First-principles data

Q: What does r2SCAN+rVV10 give for Cl at the O position (ClO) (site 3 of 4) in Lu1 O7 Sc1 Si2 in C2, monoclinic (1/21 substitution)?
A: The calculated largest energy gap near the Fermi level is 4.088 eV and the calculated energy gap between occupied and unoccupied states is 0.777 eV.

Task: estimate the PBE0 result for Cd2 Cl1 P1 in R3m, rhombohedral.
Answer: calculated largest energy gap near the Fermi level 0.917 eV and calculated energy gap between occupied and unoccupied states 0.917 eV

Q: What does PBE give for N at the O position (NO) (site 2 of 3) in O5 Ta2 in Cmmm, orthorhombic (5% N substitution)?
A: The calculated largest energy gap near the Fermi level is 1.294 eV and the calculated energy gap between occupied and unoccupied states is 0.795 eV.
As measured, undoped O5 Ta2 (phase not stated) has a band gap of 3.85 eV (crystalline).

Task: estimate the HSE06@PBE result for HfZr3O8 in Pmm2.
Answer: calculated largest energy gap near the Fermi level 6.159 eV and calculated energy gap between occupied and unoccupied states 6.159 eV

Q: What does PBE0@PBE give for a neutral O vacancy (VO) (4-fold site) in Hf1 O8 Si1 Zr2 in I-4, tetragonal (24-atom host supercell)?
A: The calculated largest energy gap near the Fermi level is 4.112 eV and the calculated energy gap between occupied and unoccupied states is 4.112 eV.

Q: What does HSE06 give for 15R-SiC?
A: The calculated largest energy gap near the Fermi level is 2.859 eV and the calculated energy gap between occupied and unoccupied states is 2.859 eV.
Measurements on SiC (R3m) find a band gap of 3.05 eV (15R, indirect, exciton gap).

Task: estimate the LDA result for HfWO5 in Pmc21.
Answer: calculated largest energy gap near the Fermi level 2.251 eV and calculated energy gap between occupied and unoccupied states 2.251 eV

Task: estimate the PBEsol result for F at the O position (FO) (site 3 of 3) in a sheet of As1 O4 Sb1 (1/16 substitution).
Answer: calculated largest energy gap near the Fermi level 1.854 eV and calculated energy gap between occupied and unoccupied states 0.601 eV

Task: estimate the HSE06@PBE result for a neutral O interstitial (O_i) in zinc-blende ZnO (32-atom host supercell).
Answer: calculated largest energy gap near the Fermi level 2.274 eV and calculated energy gap between occupied and unoccupied states 2.274 eV
As measured, undoped ZnO (zinc blende, F-43m) has a band gap of 3.27 eV.

Q: What does PBE+D3 give for Hg at the Ga position (HgGa) in ordered In0.75Ga0.25Se0.75S0.25 in P3m1, trigonal (1/4 substitution) (remark: doubtful)?
A: The calculated largest energy gap near the Fermi level is 0.241 eV.

Q: What does PBEsol give for neutral antisite C on the Si sublattice (CSi) in C2 Hf1 Si1 in R3m, rhombohedral (28-atom host supercell)?
A: The calculated largest energy gap near the Fermi level is 0.917 eV and the calculated energy gap between occupied and unoccupied states is 0.917 eV.

Task: estimate the HSE06@PBE result for a neutral S vacancy (VS) (next to 6 Pb) in Cd1 Pb2 S2 Se1 in P3m1, trigonal (24-atom host supercell).
Answer: calculated largest energy gap near the Fermi level 0.647 eV and calculated energy gap between occupied and unoccupied states 0.647 eV

Task: estimate the rVV10 result for As at the Te position (AsTe) (site 1 of 3) in ordered WSe0.5Te1.5 in P3m1, trigonal (8.33% As substitution) (remark: doubtful: the moment doesn't fit the electron count, so bands are partly filled on this k-mesh).
Answer: calculated largest energy gap near the Fermi level 0.398 eV and calculated energy gap between occupied and unoccupied states 0.000 eV

Q: What does PBE0 give for Bi at the Mn position (BiMn) in Mn1 O4 Pb1 in Cmmm, orthorhombic (in-plane biaxial strain of -1.2%, (001)-oriented ({001} in the tetragonal setting), 1 of 4 sites doped) (remark: doubtful: the moment doesn't fit the electron count, so bands are partly filled on this k-mesh)?
A: The calculated largest energy gap near the Fermi level is 0.523 eV, the calculated energy gap between occupied and unoccupied states is 0.000 eV, the total spin moment per cell is 8.5 Bohr magnetons and the largest local magnetic moment (spin contribution) is 3.157 Bohr magnetons.

Task: estimate the HSE06 result for ordered MgGe0.5Si0.5N2 in P2_1, monoclinic.
Answer: calculated largest energy gap near the Fermi level 4.891 eV and calculated energy gap between occupied and unoccupied states 4.891 eV

Q: What does r²SCAN give for a neutral Zr vacancy (VZr) (site 1 of 2) in ordered ZrGe0.5Si0.5O4 in I-4, tetragonal (24-atom host supercell)?
A: The calculated largest energy gap near the Fermi level is 3.356 eV and the calculated energy gap between occupied and unoccupied states is 0.000 eV.

Q: What does HSE06 give for Li3VO4 in Pmn21?
A: The calculated largest energy gap near the Fermi level is 5.532 eV and the calculated energy gap between occupied and unoccupied states is 5.532 eV.
In experiments on Li3VO4 (Pmn21), the optical gap is 3.87 eV (single crystal, UV-visible transmission edge).

Q: What does HSE06@PBE give for a neutral Cd interstitial (Cd_i) in ordered Zn0.25Cd0.75S in P-43m, cubic (32-atom host supercell)?
A: The calculated largest energy gap near the Fermi level is 1.376 eV and the calculated energy gap between occupied and unoccupied states is 1.376 eV.

Q: What does HSE06@PBE give for Se at the S position (SeS) (site 5 of 6) in Hg1 S3 Zn2 in P3m1, trigonal (1/18 substitution)?
A: The calculated largest energy gap near the Fermi level is 1.117 eV and the calculated energy gap between occupied and unoccupied states is 1.117 eV.

Task: estimate the B3LYP result for a neutral interstitial O atom (O_i) in H2 Mg1 in Imma, orthorhombic (72-atom host supercell).
Answer: calculated largest energy gap near the Fermi level 4.697 eV and calculated energy gap between occupied and unoccupied states 4.697 eV

Task: estimate the HSE06@PBE result for Be3 Cd1 O4 in Pm, monoclinic.
Answer: calculated largest energy gap near the Fermi level 3.395 eV and calculated energy gap between occupied and unoccupied states 3.395 eV

Task: estimate the LDA result for ordered ScIn0.5Al0.5O3 in R3, rhombohedral.
Answer: calculated largest energy gap near the Fermi level 3.712 eV and calculated energy gap between occupied and unoccupied states 3.712 eV

Q: What does HSE06@PBE give for corundum-type In2O3?
A: The calculated largest energy gap near the Fermi level is 2.392 eV and the calculated energy gap between occupied and unoccupied states is 2.392 eV.
As measured, it has a band gap of 3.0 eV (corundum type, approximate).

Q: What does r²SCAN give for In substituting for Si (site 3 of 15) in GeSi15 in Cm (1 in 45)?
A: The calculated largest energy gap near the Fermi level is 0.425 eV and the calculated energy gap between occupied and unoccupied states is 0.000 eV.